Crystal; Space group; Case; Method; Incompressibility [GPa]; observed
cubic BAs; F-43m; +2.4% biaxial strain in the (110) plane; DFT (PBEsol); 118; unstrained BAs (cubic, F-43m): bulk modulus = 142 GPa (single crystal)
delafossite CuRhO2; R-3m; -; PET-OMAD-S (machine-learned potential); 178; -
GeSi3; P-4m2; -; DFT (PBEsol); 88; -
Li2CuGe; F-43m; -; PET-OMat-S (machine-learned potential); 62; -
YGaN2; P3m1; -; DFT (PBEsol); 130; -
rock-salt BaO; Fm-3m; -; DFT (PBEsol); 78; bulk modulus = 66.2 GPa (6-coordinated)
hexagonal NbB2; -; at 2 GPa; PET-OMAD-S (machine-learned potential); 257; -
Au4Al3Ga5; P-43m; -; PET-OMAD-S (machine-learned potential); 92; -
WC-type MoC; -; at 5 GPa; DFT (PBEsol); 394; -
dolomite CaMgC2O6; R-3; -; DFT (PBEsol); 97; bulk modulus = 94.8 GPa (Voigt-Reuss-Hill average of ultrasonic constants)
hexagonal close-packed Ru; -; -; DFT-LDA; 373; bulk modulus = 320.8 GPa (298 K, isothermal)
SrP; P-62m; -; DFT (PBEsol); 49; -
rock-salt PbSe; -; -; DFT (PBE); 48; bulk modulus = 47.7 GPa (cubic, from elastic constants)
AlB2-type TaB2; P6/mmm; -; DFT (PBEsol); 320; bulk modulus = 336.3 GPa (AlB2-type hexagonal, powder, equation of state from high-pressure X-ray diffraction)
rock-salt MgS; Fm-3m; -1.5% uniaxial strain along [110]; DFT (PBEsol); 81; unstrained MgS (Fm-3m): bulk modulus = 78.9 GPa
HgZnS2; P3m1; -; DFT (PBEsol); 66; -
AlBN2; P-4m2; -; PET-OMAD-S (machine-learned potential); 261; -
AgPb3; Pm-3m; -; DFT (PBEsol); 55; -
fergusonite LaNbO4; C2/c; at 8 GPa; PET-OMAD-S (machine-learned potential); 158; LaNbO4 (C2/c) at ambient pressure: bulk modulus = 111 GPa
zinc-blende MgSe; -; -; PET-OMAD-S (machine-learned potential); 44; MgSe (Fm-3m): bulk modulus = 62.8 GPa (powder, energy-dispersive X-ray diffraction under pressure)
RhAl; R-3m; -; DFT (PBEsol); 213; -
NbSiC2; R3m; -; DFT (PBEsol); 201; -
Ag; Fm-3m; -; PET-OMAD-S (machine-learned potential); 112; bulk modulus = 102 GPa
Ru2RhPt; P4mm; -; DFT (PBEsol); 316; -